Simulation summary

compound, space group, system, method, result, lab value
AlTi2W, P4/mmm, -, DFT-LDA, wavenumber of the lowest-lying optical phonon at the Brillouin zone centre (negative if imaginary) 193.4 cm-1, -
CFe2ScTi, P4/mmm, -, PET-OMat-S (machine-learned potential), wavenumber of the lowest-lying optical phonon at the Brillouin zone centre (negative if imaginary) 104.9 cm-1, -
CaNiSi2, Cmmm, -, PET-OMat-S (machine-learned potential), wavenumber of the lowest-lying optical phonon at the Brillouin zone centre (negative if imaginary) -77.81 cm-1, -
Pt2Ni2Ru3Rh, I4mm, -, SevenNet-0 (machine-learned potential), wavenumber of the lowest-lying optical phonon at the Brillouin zone centre (negative if imaginary) -88.74 cm-1, -
Li2PbSi, F-43m, -, PET-OMAD-S (machine-learned potential), wavenumber of the lowest-lying optical phonon at the Brillouin zone centre (negative if imaginary) 87.94 cm-1, -
BCuGe4N4, P-43m, -, PET-MAD-S 1.6+D3(BJ) (machine-learned potential), wavenumber of the lowest-lying optical phonon at the Brillouin zone centre (negative if imaginary) -77.40 cm-1, -
Ni3Sr2, P-3m1, -, SevenNet-l3i5 (machine-learned potential), wavenumber of the lowest-lying optical phonon at the Brillouin zone centre (negative if imaginary) 54.66 cm-1, -
Cu2InSn, Cmmm, -, DFT (PBEsol), wavenumber of the lowest-lying optical phonon at the Brillouin zone centre (negative if imaginary) -37.20 cm-1, -
YSc6InN8, C2/m, -, SevenNet-0 (machine-learned potential), wavenumber of the lowest-lying optical phonon at the Brillouin zone centre (negative if imaginary) 125.0 cm-1, -
BaCsP, P4/nmm, -, DFT (PBEsol), wavenumber of the lowest-lying optical phonon at the Brillouin zone centre (negative if imaginary) 21.75 cm-1, -
In2Ir2Nb3PdZn, Amm2, -, MACE-MPA-0 (machine-learned potential), wavenumber of the lowest-lying optical phonon at the Brillouin zone centre (negative if imaginary) 55.00 cm-1, -
Zn2InP2, I4/mmm, -, DFT (PBEsol), wavenumber of the lowest-lying optical phonon at the Brillouin zone centre (negative if imaginary) -28.09 cm-1, -
4H-CSi, P63mc, P63mc symmetry prior to optimization, DFT (PBEsol), wavenumber of the lowest-lying optical phonon at the Brillouin zone centre (negative if imaginary) 188.4 cm-1; ⟨ε∞⟩ 7.196; directionally averaged long-wavelength refractive index 2.683; optical anisotropy Δn (ne − no) 0.058, "electronic permittivity = 6.78 (4H, along c), refractive index = 2.64 (4H, at 600 nm); CSi (4-layer polytype, P63mc): size of the birefringence = 0.0543 (doped, at 584 nm, interference fringes in a prism)"
As2CNa2, I4/mmm, -, WC, wavenumber of the lowest-lying optical phonon at the Brillouin zone centre (negative if imaginary) 27.12 cm-1, -
Ga2Li2O3Te, C2, -, DFT (PBEsol), wavenumber of the lowest-lying optical phonon at the Brillouin zone centre (negative if imaginary) 34.36 cm-1; ⟨ε∞⟩ 4.361; directionally averaged long-wavelength refractive index 2.088, -
As2Hg4Sr, R-3m, -, PET-MAD-S 1.6 (machine-learned potential), wavenumber of the lowest-lying optical phonon at the Brillouin zone centre (negative if imaginary) 33.44 cm-1, -